Computed values

With r2SCAN meta-GGA, we obtain for BaCu2Si (P6_3/mmc) a density of states within about 0.2 eV of the Fermi level of 0.381 states/eV per atom. Calculations on nickel arsenide sulfide (Pmn2_1) with r2SCAN+rVV10 yield a density of states within about 0.2 eV of the Fermi level of 0.591 states/eV per atom. With r2SCAN meta-GGA, we obtain for CoNbSi (P-62m) (remark: doubtful: the average over energy may be far from the value at the Fermi level itself, and can even change the other way) a density of states within about 0.2 eV of the Fermi level of 0.768 states/eV per atom. With SOGGA, we obtain for Al5Co4Ru (P4/mmm) a density of states within about 0.2 eV of the Fermi level of 0.386 states/eV per atom. Calculations on tungsten hemiboride (I4/mcm) with r2SCAN meta-GGA yield a density of states within about 0.2 eV of the Fermi level of 0.535 states/eV per atom. Calculations on Mg3RhSc4 (P4/mmm) with r2SCAN meta-GGA yield a density of states within about 0.2 eV of the Fermi level of 0.813 states/eV per atom and a largest spin moment on one atom of 0.234 μB. Calculations on GaMgPt2 (P4/mmm) with LAK yield a density of states within about 0.2 eV of the Fermi level of 0.268 states/eV per atom and a mean Fermi velocity of 8.150 10⁵ m/s. With DFT-LDA, we obtain for AuCo (P4/nmm) a density of states within about 0.2 eV of the Fermi level of 0.828 states/eV per atom, a mean Fermi velocity of 3.283 10⁵ m/s, a spin polarisation near the Fermi level of -58.52 % and a largest spin moment on one atom of 1.629 μB. With SG4, we obtain for Al2AsN2P2Sb3 (Cm) a density of states within about 0.2 eV of the Fermi level of 0.108 states/eV per atom. Calculations on LaPtNiSi (R3m) with DFT (PBEsol) yield a density of states within about 0.2 eV of the Fermi level of 0.496 states/eV per atom, a mean Fermi velocity of 5.424 10⁵ m/s, a shear modulus (Hill average) of 31.42 GPa, a Young's modulus (Hill average) of 86.42 GPa, an elastic constant C11 of 193.6 GPa and an elastic constant C12 of 91.38 GPa. Calculations on BaCdIn3 (I-4m2) (-2% uniaxial strain along [100]) with HSE06 hybrid DFT yield a density of states within about 0.2 eV of the Fermi level of 0.250 states/eV per atom, an energy relative to the unstrained cell of 2.415 meV/atom and a uniaxial stress, positive in tension of -1.296 GPa. Calculations on AgInSr (Imm2) (-1.5% biaxial strain in the (001) plane) with DFT (PBEsol) yield a density of states within about 0.2 eV of the Fermi level of 0.594 states/eV per atom, an energy relative to the unstrained cell of 2.751 meV/atom and a mean in-plane stress, positive in tension of -1.039 GPa. With r2SCAN+D3(BJ), we obtain for iron monosulfide (P4/nmm) (-2% uniaxial strain along [100]) a density of states within about 0.2 eV of the Fermi level of 0.455 states/eV per atom, a mean Fermi velocity of 3.560 10⁵ m/s, an energy relative to the unstrained cell of 1.502 meV/atom and a uniaxial stress, positive in tension of -1.678 GPa. With DFT (PBEsol), we obtain for AlOSc3 (Pm-3m) a density of states within about 0.2 eV of the Fermi level of 0.635 states/eV per atom, a shear modulus (Hill average) of 71.28 GPa, a Young's modulus (Hill average) of 176.0 GPa, an elastic constant C11 of 201.5 GPa, an elastic constant C12 of 64.80 GPa and an elastic constant C44 of 73.31 GPa. Calculations on RuW2 (Cmmm) with AM05 yield a density of states within about 0.2 eV of the Fermi level of 0.807 states/eV per atom. With r2SCAN meta-GGA, we obtain for Ge2Sb2TiZr (P4mm) a density of states within about 0.2 eV of the Fermi level of 0.379 states/eV per atom, a Drude plasma energy (mean over directions) of 4.071 eV, a Drude plasma energy (in the basal plane) of 4.729 eV, a resistivity times mean free path, ρλ (mean over directions) of 18.69 10⁻¹⁶ Ω m² and a resistivity times mean free path, ρλ (in the basal plane) of 13.97 10⁻¹⁶ Ω m². With HSE06 hybrid DFT, we obtain for FePt3 (I4/mmm) a density of states within about 0.2 eV of the Fermi level of 0.575 states/eV per atom, a spin polarisation near the Fermi level of -36.01 % and a largest spin moment on one atom of 3.733 μB. In the lab, FePt3 (Pm-3m) shows an ordered moment of 3.3 μB (for Fe). Calculations on EuCo2Ge2 (I4/mmm) with r2SCAN meta-GGA yield a density of states within about 0.2 eV of the Fermi level of 0.825 states/eV per atom, a spin polarisation near the Fermi level of 55.62 % and a largest spin moment on one atom of 6.774 μB. Calculations on Ti2W (I4/mmm) with vdW-DF2 yield a density of states within about 0.2 eV of the Fermi level of 1.886 states/eV per atom and a mean Fermi velocity of 2.505 10⁵ m/s. With OFR2, we obtain for MgIn2 (P-62m) (remark: doubtful) a density of states within about 0.2 eV of the Fermi level of 0.476 states/eV per atom. With BEEF-vdW, we obtain for Cu3Au-type Ir3V (at 6 GPa) a density of states within about 0.2 eV of the Fermi level of 0.564 states/eV per atom and a mean Fermi velocity of 4.666 10⁵ m/s. With PBEsol+SOC, we obtain for HfTi2Zn3 (P-3m1) a density of states within about 0.2 eV of the Fermi level of 0.401 states/eV per atom. With WC, we obtain for FeZnZr2 (P4/mmm) a density of states within about 0.2 eV of the Fermi level of 0.689 states/eV per atom, a mean Fermi velocity of 3.181 10⁵ m/s, a spin polarisation near the Fermi level of 17.25 % and a largest spin moment on one atom of 0.843 μB. Calculations on Cr7Ge (Pm-3) (+1% biaxial strain in the (001) plane, other dimensions held) with HISS yield a density of states within about 0.2 eV of the Fermi level of 0.480 states/eV per atom, an energy relative to the unstrained cell of 4.872 meV/atom and a mean in-plane stress, positive in tension of 6.772 GPa. With r2SCAN meta-GGA, we obtain for Al2CuTi3 (Pm) a density of states within about 0.2 eV of the Fermi level of 0.632 states/eV per atom, a Drude plasma energy (mean over directions) of 2.563 eV and a resistivity times mean free path, ρλ (mean over directions) of 23.21 10⁻¹⁶ Ω m². Calculations on AuIn4Sb5 (I-4) (on the lattice of In4GaSb5) with r2SCAN+D3(BJ) yield a density of states within about 0.2 eV of the Fermi level of 0.458 states/eV per atom. Calculations on dititanium nitride (R-3m) (on the lattice of Hf2N) with HSE06 hybrid DFT yield a density of states within about 0.2 eV of the Fermi level of 0.611 states/eV per atom and a mean Fermi velocity of 4.030 10⁵ m/s. With HSEsol, we obtain for L12 Mn3Ge (Pm-3m) (+1% biaxial strain in the (001) plane) a density of states within about 0.2 eV of the Fermi level of 0.599 states/eV per atom, a spin polarisation near the Fermi level of -57.38 % and a largest spin moment on one atom of 4.282 μB. Experiment gives unstrained Mn3Ge (Pm-3m) an ordered moment of 0.87 μB (powder, for Mn, saturation magnetisation per Mn). Calculations on In2N (R-3m) with r2SCAN+rVV10 yield a density of states within about 0.2 eV of the Fermi level of 0.240 states/eV per atom. With PBEsol+SOC, we obtain for MoTa4 (I4/m) a density of states within about 0.2 eV of the Fermi level of 1.088 states/eV per atom. With HSEsol, we obtain for AgAuInY (F-43m) a density of states within about 0.2 eV of the Fermi level of 0.284 states/eV per atom. Calculations on HgMgSe4Sn2 (P2/m) with DFT-LDA yield a density of states within about 0.2 eV of the Fermi level of 0.228 states/eV per atom.